Simulation summary

compound & symmetry & method & shear modulus [GPa] & E [GPa] & experimental value \\
\hline
VKRbSeO$_{5}$F & P2$_{1}$/c, monoclinic & r2SCAN & 7 & 18 & - \\
HfBaRb$_{2}$O$_{4}$ & P2/c, monoclinic & r²SCAN+rVV10 & 37 & 95 & - \\
In$_{2}$Pt$_{3}$ & P6$_{3}$/mmc, hexagonal & r2SCAN & 64 & 166 & - \\
GaLaTeO$_{6}$ & P$\bar{3}$1c, trigonal & r2SCAN & 60 & 158 & - \\
Au$_{2}$HfSc & Fm$\bar{3}$m, cubic & r2SCAN & 32 & 90 & - \\
ZnNi$_{2}$Co & P4/mmm, tetragonal & r2SCAN & 87 & 226 & - \\
Al$_{2}$NbZr$_{3}$ & P$\bar{3}$m1, trigonal & r2SCAN & 61 & 157 & - \\
BeMn$_{15}$Ca$_{7}$BaP$_{16}$ & P3m1, trigonal & r2SCAN & 46 & 111 & - \\
Fe$_{6}$BAs$_{2}$ & P$\bar{6}$2m, hexagonal & r2SCAN & 50 & 135 & - \\
CaF2 & Fm-3m & r2SCAN & 44 & 114 & shear modulus 42.64 GPa (fluorite, single crystal, 293 K, Hill average from single-crystal constants, ultrasonic pulse), Young's modulus 110 GPa \\
ordered MgIn$_{0.5}$Al$_{1.5}$Te$_{2}$Se$_{2}$ & P2, monoclinic & r²SCAN+rVV10 & 18 & 46 & - \\
scheelite-type cerium(IV) germanate & - & r2SCAN & 66 & 177 & - \\
InTiRh$_{2}$ & P4/mmm, tetragonal & r2SCAN & 57 & 155 & - \\
Mo$_{3}$UY$_{24}$O$_{48}$ & R$\bar{3}$, rhombohedral & r2SCAN & 69 & 180 & - \\
Cd$_{7}$WAs$_{16}$ & I222, orthorhombic & r²SCAN+rVV10 & 21 & 54 & - \\
TlNi2GeO3(AsO4) & P-3 & r²SCAN+U+rVV10 & 23 & 64 & - \\